Simulation summary

## CaAu₂Si₂ [I4/mmm, no. 139], at the lattice parameters of CaAu₂Ge₂
OFR2 results
density of states within about 0.2 eV of the Fermi energy: 0.298 states/eV per atom

## LuAlO3 [R-3c]
MACE-MPA-0 (machine-learned potential) results
formation energy per atom: -3.47 eV per atom

## Mg6GeO8 [Fm-3m], -4.5% biaxial strain in the (001) plane
PBEsol results
computed minimum vertical band gap: 4.518 eV

## B11 TiCu
GAM results
density of states within about 0.2 eV of the Fermi energy: 0.637 states/eV per atom
Fermi-surface average of v_F: 3.631 10⁵ m/s

## Ba₂WO₅ [Pnma, no. 62]
r2SCAN results
lowest Γ-point phonon frequency excluding acoustic modes (imaginary reported as negative): 36.44 1/cm
mean high-frequency relative permittivity: 4.221
orientationally averaged refractive index in the long-wavelength limit: 2.054

## K₃Bi₃Te₂SSe₃ [Cm, no. 8]
r2SCAN results
mean interatomic distance between sulfur and its 6 nearest neighbouring atoms: 3.174 angstrom
mean interatomic distance between tellurium and its 6 nearest neighbouring atoms: 3.291 angstrom

## RhCo3Zn4 [P4/mmm], on the lattice of RhPt3Zn4
PET-OMat-S (machine-learned potential) results
remark: without LO-TO splitting
maximum zone-center phonon frequency (no LO-TO splitting): 191 1/cm

## Bi₄As₂S₃ [P3̄m1, no. 164]
r2SCAN+rVV10 results
formation energy per atom: -0.25 eV per atom

## Ca₄Ga₂Al [R3̄m, no. 166]
PBEsol results
lowest Γ-point phonon frequency excluding acoustic modes (imaginary reported as negative): 88.15 1/cm
phonon contribution to the basal-plane electrical resistivity at 300 K: 34.72 uOhm cm
phonon contribution to the c-axis resistivity at 300 K: 50.42 uOhm cm
e-ph coupling constant: 0.299
electron mean free path at 300 K: 6.994 nm

## M-YTaO₄ [C2/c, no. 15]
HSE06 results
remark: without LO-TO splitting
maximum zone-center phonon frequency (no LO-TO splitting): 831 1/cm
expt.: highest zone-centre phonon 825 cm⁻¹ (powder, Raman at room temperature)

## Ta2AlC [R-3m]
PBEsol results
formation energy per atom: -0.46 eV per atom

## In₅Al [C2/m, no. 12]
PBEsol results
density of states within about 0.2 eV of the Fermi energy: 0.420 states/eV per atom
directionally averaged bare plasma frequency: 10.59 eV
bulk resistivity × MFP, directional mean: 6.845 10⁻¹⁶ Ω m²

## NaGaSi [P63/mmc]
HSE06 results
computed minimum vertical band gap: 0.941 eV

## Ag₂SiS₃ [Cc, no. 9], ε_[010] = -3%, uniaxial
HSE06 results
computed band-gap energy: 2.47 eV

## MgBe₃H₄F₄ [C2, no. 5]
r2SCAN results
static dielectric constant: 3.8

## In₃BN₃P [P3m1, no. 156], (112̄0) biaxial strain, ε = +1%
r2SCAN results
lowest Γ-point phonon frequency excluding acoustic modes (imaginary reported as negative): 60.19 1/cm

## Ba₂CuAl [R3m, no. 160]
PBEsol results
average volume per atom: 37.3 Å3/atom

## TaW₃Mo₄ [Pmmm, no. 47], (100) biaxial strain, ε = -0.75%
HISS results
average volume per atom: 15.6 Å3/atom

## Cu₂ZnZrSe₄ [I4̄2m, no. 121], +3% [001]/[100] shear strain
r2SCAN results
remark: without LO-TO splitting
maximum zone-center phonon frequency (no LO-TO splitting): 262 1/cm

## Sr₃Sc₄O₉ [R3̄, no. 148]
PBEsol results
remark: without LO-TO splitting
maximum zone-center phonon frequency (no LO-TO splitting): 744 1/cm

## In2AlAs2Sb [P3m1]
PBEsol results
lowest Γ-point phonon frequency excluding acoustic modes (imaginary reported as negative): 33.97 1/cm

## ZnSnSe [P3m1, no. 156], at the lattice parameters of HgSnSe
PBEsol results
lowest Γ-point phonon frequency excluding acoustic modes (imaginary reported as negative): -46.91 1/cm

## Sr₃Ag₂Mg₂P₄ [P3̄m1, no. 164]
HSE06 results
remark: without LO-TO splitting
maximum zone-center phonon frequency (no LO-TO splitting): 345 1/cm

## MgHfAs₂ [R3̄m, no. 166]
BEEF-vdW results
density of states within about 0.2 eV of the Fermi energy: 0.187 states/eV per atom
Fermi-surface average of v_F: 5.521 10⁵ m/s